{"formula": "ilmenite-type MnGeO₃", "case": "temperature: 300, mass of: Ge, mass: 47.9", "xc": "Boltzmann equation in the hybrid HSE06, with Ge's mass set to 47.9", "remark": "without scattering by spins", "HSE06 phonon thermal conductivity in the b direction at 300 K from Boltzmann transport theory with one element's mass artificially altered [W/(m·K)]": 11.28, "HSE06 phonon thermal conductivity in the c direction at 300 K from the Boltzmann transport equation with the mass of one atomic species changed [W/(m·K)]": 8.02}
{"formula": "SrAg2GeS4", "sg": "I222", "xc": "DFT-HSE06", "computed smallest valence-to-conduction band separation at the same k-point [eV]": 1.65}
{"formula": "MoPt2-type VPt₂", "sg": "Immm, no. 71", "xc": "DFT-r2SCAN", "formation enthalpy [eV atom⁻¹]": -0.6, "experiment": "formation enthalpy -0.3856 eV/atom (direct synthesis calorimetry at 1473 K)"}
{"formula": "hollandite-type KAlTi₃O₈", "sg": "Cm, no. 8", "case": "(201̄)-oriented surface", "xc": "DFT-r2SCAN", "remark": "may be polar", "surface energy [J m⁻²]": 1.3}
{"formula": "Zr4GaC2", "sg": "Cmcm", "xc": "first-order quasi-harmonic phonons in HSE06 (with r2SCAN's k-mesh correction)", "HSE06 volume at 300 K including vibrational effects [A^3/atom]": 16.47, "fraction of the positive expansion contribution compensated by NTE modes (mode Grüneisen parameter γi < 0) at 300 K, calculated with HSE06 [%]": 0.00}
{"formula": "paraelectric LiTaO₃", "xc": "B3LYP", "formation enthalpy [eV atom⁻¹]": -3.0, "experiment": "LiTaO3 (rhombohedral, R3c): formation enthalpy -1416 kJ/mol (powder, 298 K, oxide melt solution calorimetry with thermochemical cycle)"}
{"formula": "cubic Bi₂Sn₂O₇", "xc": "DFT-HSE06", "computed smallest valence-to-conduction band separation at the same k-point [eV]": 4.21, "computed band gap including spin-orbit coupling [eV]": 3.36, "experiment": "Bi2Sn2O7 (phase not stated): optical gap 2.75 eV (Tauc plot, hydrothermal powder, UV-vis diffuse reflectance)"}
{"formula": "TbAlH₆", "sg": "R3̄, no. 148", "xc": "DFT-r2SCAN", "density [g/cm^3]": 4.76, "energy relative to the most stable decomposition products [meV atom⁻¹]": 29}
{"formula": "CuAu-ordered CuAlS₂", "case": "carriers: holes", "xc": "a thermal average over PBEsol's bands (fitted to HSE06's, with spin-orbit coupling)", "HSE06 hole conductivity mass m*_cond [m0]": 1.118}
{"formula": "Cd₃Ti₂O₇", "sg": "Cmc2₁, no. 36", "xc": "DFT-r2SCAN", "bulk modulus B0 [GPa]": 158}
{"formula": "AuTl3Bi", "sg": "P42/mnm", "xc": "DFT-r2SCAN", "density [g/cm^3]": 11.58, "energy relative to the most stable decomposition products [meV atom⁻¹]": 14, "cohesive energy (E_coh) [eV atom⁻¹]": 2.42, "DOS(EF) [per eV per atom]": 0.36}
{"formula": "NaInTi(PO₄)₂(SO₄)", "sg": "Cc, no. 9", "xc": "DFT-HSE06", "computed band gap [eV]": 4.1}